Task: estimate the GGA-PBE result for PdAuIn₈ [C222] (remark: doubtful: it includes the strain energy of another functional's geometry).
Answer: formation energy -0.14 eV atom⁻¹

Q: What does SevenNet-0 (machine-learned potential) give for TaSi₂CGe₂ [P3m1] (3 GPa)?
A: The average volume per atom is 15.1 Å³/atom.

Task: estimate the GGA-PBE result for wurtzite InAs (biaxially strained by -1% in the (0001) plane).
Answer: calculated VBM–CBM gap 0.00 eV
Measurements on InAs (wurtzite, P63mc) find a band gap of 0.48 eV (nanostructure, 10 K, polarized photocurrent spectroscopy).

Task: estimate the GGA-PBE result for YScGaN3 [P3m1].
Answer: average electron effective mass 0.37 m₀

Task: estimate the HSE06@PBE result for YLuTa2O8 [C2] (+2.4% biaxial strain in the (001) plane).
Answer: calculated min. direct gap 6.267 eV

Task: estimate the r²SCAN result for LaCrGe₃ [P6₃/mmc] (biaxially strained by +3% in the (101̄0) plane).
Answer: calculated VBM–CBM gap 0.00 eV
As measured, unstrained LaCrGe3 (hexagonal, P63/mmc) has a band gap of 0 eV (metallic, no gap).

Task: estimate the GGA-PBEsol result for ZrHf₃Si₂Ge₂ [Pm].
Answer: formation energy -0.84 eV atom⁻¹

Q: What does GGA-PBE give for CuGaAsCl [I2₁2₁2₁] ((100) in-plane biaxial strain of -2.4%, no out-of-plane cell relaxation)?
A: The average electron effective mass is 0.09 m₀.

Task: estimate the HSEsol result for SnGe5Si2 [P3m1] (P3m1 order with 10% unlike pairs).
Answer: calculated VBM–CBM gap 0.00 eV

Task: estimate the GGA-PBEsol result for RuCo₂NiSi₈ [P4/mmm] (2 GPa).
Answer: lattice parameter a 5.332 Å, lattice constant c 5.503 Å, crystal density 5.332 g/cm3, mean NN distance 2.309 Å, smallest first-neighbour distance of cobalt 2.297 Å and longest Co–neighbour distance in the first coordination sphere 2.297 Å

Task: estimate the SevenNet-l3i5 (machine-learned potential) result for In₂CO [P6̄m2] (remark: without LO-TO splitting).
Answer: maximum zone-center phonon frequency (no LO-TO splitting) 484 cm^-1

Task: estimate the GGA-PBEsol result for IrSn4 [Ccce] (-0.75% biaxial strain in the (001) plane).
Answer: average volume per atom 22.5 Å³/atom
In experiments on unstrained IrSn4 (I41/acd), the volume is 22.66 Å³/atom (diffraction).

Task: estimate the GGA-PBEsol result for Mn2CuCdSb2 [R3m].
Answer: crystal density 7.106 g/cm3, mean NN distance 2.629 Å, lattice parameter a 4.023 Å, lattice constant c 26.48 Å and mean distance d_avg of the 8 nearest atoms from the Cu site 2.576 Å

Task: estimate the PET-OMat-S (machine-learned potential) result for Y₂PdInSn₄ [P4/mmm] (-1.5% uniaxial strain parallel to [110]).
Answer: energy relative to the unstrained structure 1.276 meV/atom and axial stress under uniaxial loading (tensile positive) -1.167 GPa

Q: What does SevenNet-l3i5 (machine-learned potential) give for Mo₃RuNi₂Si₃ [P3m1] (biaxially strained by -0.5% in the (0001) plane)?
A: The average volume per atom is 15.0 Å³/atom.

Q: What does GGA-PBEsol give for IrNiGeSi [Pm] (-1.5% biaxial strain in the (001) plane)?
A: The average volume per atom is 13.5 Å³/atom.

Task: estimate the GGA-PBEsol result for Y₂InGaO₆ [P6̄m2] (biaxially strained by -1% in the (101̄0) plane).
Answer: lattice constant c 11.69 Å, crystal density 5.832 g/cm3, mean NN distance 2.050 Å, smallest first-neighbour distance of indium 2.073 Å, longest In–neighbour distance in the first coordination sphere 2.109 Å and strain along the (101̄0) plane normal 1.052 %

Q: What does GGA-PBEsol give for Ti₄Nb₂C₃N₃ [Pm] (biaxially strained by +0.8% in the (001) plane)?
A: The DOS within ~0.4 eV of EF is 0.336 states/eV per atom, the energy relative to the unstrained structure is 2.082 meV/atom and the mean in-plane stress (negative in compression) is 4.290 GPa.

Task: estimate the MACE-MPA-0 (machine-learned potential) result for AlInO₃ [R3c].
Answer: average volume per atom 10.6 Å³/atom

Q: What does GGA-PBE give for NiSi2 [Fm-3m]?
A: The average volume per atom is 13.4 Å³/atom.
As measured, it has a volume of 13.17 Å³/atom (diffraction).

Task: estimate the GGA-PBEsol result for beta-Mo₂N.
Answer: average volume per atom 11.7 Å³/atom
In experiments on Mo2N (I41/amd), the volume is 11.76 Å³/atom (diffraction).

Task: estimate the LDA result for Sn₄C₃Ge [P3m1] (+1% uniaxial strain parallel to [11̄00]).
Answer: calculated VBM–CBM gap 0.00 eV

Task: estimate the r²SCAN result for BaAl2HfO6 [P4/mmm].
Answer: crystal density 7.454 g/cm3, mean NN distance 1.990 Å, lattice parameter a 3.735 Å, lattice constant c 7.439 Å and mean distance d_avg of the 12 nearest atoms from the Hf site 2.505 Å

Q: What does PET-MAD-S 1.6 (machine-learned potential) give for Sr₂PH [P4/mmm] (at the lattice parameters of Sr₂AsH)?
A: The Hill-averaged shear modulus GH is 24.90 GPa, the modulus of elasticity (Hill average) is 60.05 GPa, the second-order elastic constant C11 is 75.57 GPa, the second-order elastic constant C12 is 28.07 GPa, the second-order elastic constant C13 is 3.47 GPa and the second-order elastic constant C33 is 85.90 GPa.

Q: What does GGA-PBE give for Ir3Ge7-type Mo₃Sb₇ (2 GPa)?
A: The average volume per atom is 22.2 Å³/atom.

Q: What does MACE-MPA-0 (machine-learned potential) give for Ni₃Au [Imm2] (biaxially strained by +0.5% in the (010) plane)?
A: The energy relative to the unstrained structure is 0.642 meV/atom and the mean in-plane stress (negative in compression) is 1.595 GPa.

Q: What does GGA-PBEsol give for Zn₂GeSiN₄ [Pc] (biaxially strained by +2.25% in the (001) plane)?
A: The average electron effective mass is 0.24 m₀.

Task: estimate the MEAM (force field) result for B1 AlN (biaxially strained by -3% in the (110) plane).
Answer: lowest zone-centre optic mode frequency (negative when imaginary) 452.6 cm^-1

Task: estimate the GGA-PBEsol result for WMo₂Si₆ [C222] (biaxially strained by -0.5% in the (010) plane).
Answer: longest Si–neighbour distance in the first coordination sphere 2.667 Å and strain along the (010) plane normal 0.252 %

Task: estimate the LDA result for a sheet of In2TaNbP4I4 (remark: doubtful: it includes the strain energy of another functional's geometry).
Answer: formation energy -0.24 eV atom⁻¹

Task: estimate the PBE+D3 result for BiSbTe₂ [P3m1].
Answer: calculated VBM–CBM gap 0.00 eV

Task: estimate the SCAN result for 6H-SiC [P6₃mc] (initially P63mc) (remark: doubtful: it includes the strain energy of another functional's geometry).
Answer: energy relative to the P3m1 phase -1.15 meV/atom